r²SCAN gives InPd2Mg3 (space group P4/mmm, No. 123) a formation enthalpy of -0.55 eV atom⁻¹.
TM predicts that VAg3Te4 (space group P-43m, No. 215) has a formation enthalpy of -0.06 eV atom⁻¹.
HSE gives Zn3Fe2 (space group P-3m1, No. 164) a formation enthalpy of 0.23 eV atom⁻¹.
PET-OMAD-S+D3(BJ) (machine-learned potential) gives Zn3SeTe2 (space group Imm2, No. 44) a formation enthalpy of -0.40 eV atom⁻¹.
HSE predicts that Ga2Ru (space group P4/mmm, No. 123) has a formation enthalpy of -0.44 eV atom⁻¹. In the lab, Ga2Ru (Fddd) shows a formation enthalpy of -0.425 eV per atom (give or take 0.017, by direct synthesis calorimetry).
r2SCAN+rVV10 predicts that Al7N2P4As (space group R3m) has a formation enthalpy of -0.67 eV atom⁻¹.
DFT-LDA gives SrRu2GeP (space group I4mm) a formation enthalpy of -0.76 eV atom⁻¹.
r²SCAN predicts that Al3CuRh2 (space group P-3m1, No. 164) has a formation enthalpy of -0.82 eV atom⁻¹.
r²SCAN predicts that Cd2RhMg3 (space group P4/mmm, No. 123) has a formation enthalpy of -0.29 eV atom⁻¹.
r2SCAN+D3(BJ) predicts that Al2NP (space group P-4m2, No. 115) has a formation enthalpy of -0.94 eV atom⁻¹.
SOGGA gives Ru3LaSr2O9 (space group P-3m1, No. 164) a formation enthalpy of -1.92 eV atom⁻¹.
optB86b-vdW gives lutetium orthovanadate (space group Cmcm, No. 63) (remark: doubtful: it includes the strain energy of another functional's geometry) a formation enthalpy of -3.12 eV atom⁻¹.
r2SCAN+SOC gives NbHfN (space group Pmn21, No. 31) a formation enthalpy of -1.22 eV atom⁻¹.
GGA-PBEsol predicts that Ga3Co6NbTi2 (space group Immm, No. 71) has a formation enthalpy of -0.49 eV atom⁻¹.
r²SCAN gives CaRuRhP2 (space group I-4m2) a formation enthalpy of -1.05 eV atom⁻¹.
TPSS gives Zn3RuCa2 (space group R-3m, No. 166) a formation enthalpy of -0.20 eV atom⁻¹.
PBEsol+D3 gives ZnHgBeTe3 (space group Imm2, No. 44) a formation enthalpy of -0.23 eV atom⁻¹.
DFT-LDA gives ordered AlTe0.5Se0.5At (space group P-1, No. 2) a formation enthalpy of -0.64 eV atom⁻¹.
r2SCAN+SOC predicts that Pb3Pt4Ti4Si (space group Amm2, No. 38) (remark: doubtful: it includes the strain energy of another functional's geometry) has a formation enthalpy of -0.71 eV atom⁻¹.
mBEEF predicts that PtZnCa2N (space group P4/mmm, No. 123) has a formation enthalpy of -0.61 eV atom⁻¹.
r²SCAN gives La6IrO12 (space group R-3) a formation enthalpy of -3.13 eV atom⁻¹.
PET-MAD-S 1.6 (machine-learned potential) predicts that Ir4YCa (space group F-43m, No. 216) has a formation enthalpy of -0.73 eV atom⁻¹.
r2SCAN+rVV10 predicts that MoTiSnS5Se (space group Cm, No. 8) has a formation enthalpy of -0.89 eV atom⁻¹.
r²SCAN gives Mn3GaN (space group Pm-3m) a formation enthalpy of -0.36 eV atom⁻¹.
r²SCAN gives ordered In0.5Al0.25Ga0.25Se (space group I-42m, No. 121) a formation enthalpy of -0.69 eV atom⁻¹.
r2SCAN+SOC predicts that AlZr2C (space group R3m, No. 160) (remark: doubtful: it includes the strain energy of another functional's geometry) has a formation enthalpy of -0.75 eV atom⁻¹.
PBEsol+D3(BJ) predicts that Rb2AuF5 (space group P4/mmm) (remark: doubtful: it includes the strain energy of another functional's geometry) has a formation enthalpy of -1.86 eV atom⁻¹.
GGA-PBEsol gives ThLi2K2S4 (space group C2/m, No. 12) a formation enthalpy of -1.60 eV atom⁻¹.
DFT-LDA gives LaCu2InO4 (space group P-3m1) a formation enthalpy of -1.77 eV atom⁻¹.
DFT-LDA predicts that CuAuPt2 (space group P4mm, No. 99) has a formation enthalpy of -0.05 eV atom⁻¹.
PET-MAD-S 1.6 (machine-learned potential) predicts that MoHfC2 (space group P63/mmc, No. 194) has a formation enthalpy of -0.64 eV atom⁻¹.
vdW-DF-cx predicts that Pd2LaCaAs2 (space group P-3m1, No. 164) has a formation enthalpy of -1.12 eV atom⁻¹.